Calculated properties

## Y2O2BrCl (space group P4mm)
DFT-r2SCAN results
calculated band gap: 5.29 eV

## 34 nm As-doped Si (4×10²⁰ cm⁻³) on B-doped Si (5×10¹⁸ cm⁻³) after annealing at 1150 °C for 0.075 s with 2.3 times the interstitial concentration
r2SCAN solubility by mass action in a pair-diffusion simulation results
active dopant conc. (surface): 15.9 10¹⁹ cm⁻³

## monoclinic ScOF
r2SCAN+D4 results
V/N: 11.3 Å^3/atom
experiment: volume = 11.46 Å³/atom (diffraction)

## ZnIn2Te2O10 (space group P42/mnm), (110) face
r2SCAN+rVV10 results
ionisation potential from a semi-local functional: 8.68 eV
CBM depth below vacuum (semi-local functional): 7.17 eV

## YBiO2Cl2 (space group Imma)
DFT-HSE06 results
calculated E_g (direct): 5.44 eV

## Ba2As (space group P-3m1), (0001) surface
DFT-PBE results
work function φ: 2.60 eV

## Lu5In2Te8 (space group P2/m)
r2SCAN+rVV10 results
density: 7.52 g/cm3
cohesive energy E_c: 4.48 eV/atom
electronic density of states at the Fermi level N(E_F): 0.152 per eV per atom

## Au3InBi (space group P-3m1)
r2SCAN+rVV10 results
formation energy from the elements: -0.06 eV/atom

## KNiSn3 (space group I4mm)
r2SCAN+rVV10 results
V/N: 24.5 Å^3/atom

## BiCd2O2(PO4) (space group Cmc21)
r2SCAN+U, scaled to measurement results
Mn²⁺ luminescence energy from r2SCAN+U: 1.89 eV

## K2SiS3 (space group C2/m)
r2SCAN+rVV10 results
V/N: 26.5 Å^3/atom

## rock-salt YN (space group Fm-3m)
DFT-PBE results
formation energy from the elements: -1.70 eV/atom
experiment: formation enthalpy = -71.5 kcal/mol, or -1.55 eV/atom (fcc, 298 K)

## WZ AlAs, (10-10) face
DD-RSH-CAM, with the vacuum from r2SCAN+rVV10 results
ionization energy (IE) calculated with the DD-RSH-CAM hybrid functional: 5.80 eV
E_vac − E_CBM (DD-RSH-CAM): 3.27 eV
experiment: AlAs (F-43m): ionisation energy = 6 eV, electron affinity = 3.5 eV (300 K)

## LiInF4 (space group Pbcn)
r2SCAN+rVV10 results
calculated E_g (direct): 5.18 eV

## 3R-CuAlO2
DFT-HSE06 results
formation energy from the elements: -2.19 eV/atom

## SrSiF6 (space group P42/mcm)
r2SCAN+U ΔSCF, scaled to measurement results
est. lowest Eu(II) 4f-to-5d transition energy in absorption: 3.51 eV

## RbAcS2 (space group R-3m)
DFT-r2SCAN results
formation energy from the elements: -2.18 eV/atom

## BaNiTeO6 (space group P312), neutral O vacancy
r2SCAN+U results
change in net magnetic moment per vacancy: 2 Bohr magnetons

## CdZn4Cl10 (space group R-3m)
r2SCAN+rVV10 results
calculated E_g (direct): 4.54 eV

## Lu2O2(SO4) (space group C2/c)
DFT-r2SCAN results
density: 7.87 g/cm3
decomposition energy (negative if stable): -12 meV atom⁻¹
cohesive energy E_c: 6.07 eV/atom

## CaAcTeI3 (space group P21/m), (10-2) face
r2SCAN+rVV10 results
surface energy σ: 0.22 J/m²

## TiWRu2P2 (space group P21/m)
DFT-r2SCAN results
remark: the magnetic order is undecided
largest site-resolved magnetic moment: 0.28 Bohr magnetons
μ_0M: 0.05 T
magnitude of the spin polarization at the Fermi level: 4 %
ferromagnetic stabilization energy relative to the lowest competing magnetic order: 5.4 meV per magnetic atom

## Cs2Li2GeO4 (space group P-1)
PET-MAD corrected by r2SCAN, by classical dynamics results
remark: an upper limit
log₁₀ of the lithium self-diffusion coefficient (or its upper limit) from molecular dynamics with a DFT-corrected interatomic potential at 600 K with 2% of Li sites vacant: -7.47 cm²/s
logarithm of the lithium ion conductivity (or its upper limit) at 600 K with 2% vacancies on the lithium sublattice: -2.89 log₁₀ of S/cm

## Pd5CdP (space group P4/mmm)
DFT-r2SCAN results
density: 10.35 g/cm3
decomposition energy (negative if stable): -32 meV atom⁻¹
cohesive energy E_c: 4.06 eV/atom
electronic density of states at the Fermi level N(E_F): 0.30 per eV per atom

## SnS doped to 10^18 cm⁻³ with sodium, grown at 685 °C in 10^−2.5 bar of hydrogen with the anion chemical potential a fraction 1 of the way from the anion-poor to the anion-rich limit, and subsequently annealed at 275 °C
HSE (33% exact exchange) defect energies in mass action results
remark: hydrogen from H2 or its compound with the anion, whichever gives it the lower chemical potential
base-10 logarithm of the hole concentration per cm³: 19.72
common logarithm of the compensating charge per cubic centimetre: 15.34
supersaturation in energy terms: -0.535 eV

## NdOS (space group Cmce)
DFT-r2SCAN results
density: 5.74 g/cm3
decomposition energy (negative if stable): 4 meV atom⁻¹

## Ta2Ir3B5 (space group Imm2)
DFT-r2SCAN results
density: 15.04 g/cm3
decomposition energy (negative if stable): 55 meV atom⁻¹
cohesive energy E_c: 7.36 eV/atom
electronic density of states at the Fermi level N(E_F): 0.25 per eV per atom

## single Sn dopant in the polar phase of HfO2 at a relative chemical potential Δμ(O) of −3 eV
DFT-HSE06 results
thermal ionization energy of the first trapped electron: 1.21 eV
optical ionisation energy of the first captured electron: 2.52 eV
binding energy E_bind: 0.000 eV

## KB2F7 (space group R-3)
DFT-r2SCAN results
magnetic moment: 0.00 μB/atom

## NdCu2In (space group Fm-3m)
DFT-r2SCAN results
V/N: 19.1 Å^3/atom
experiment: volume = 19.10 Å³/atom (diffraction)

## Si grown at 900 °C and doped with B to 10^19.4 cm⁻³
HSE (25% exact exchange in Si, 33% in Ge) results
acceptor ionisation energy: 0.0283 eV

## ZnPtV2O8 (space group C2/m)
DFT-HSE06 results
calculated E_g (direct): 3.55 eV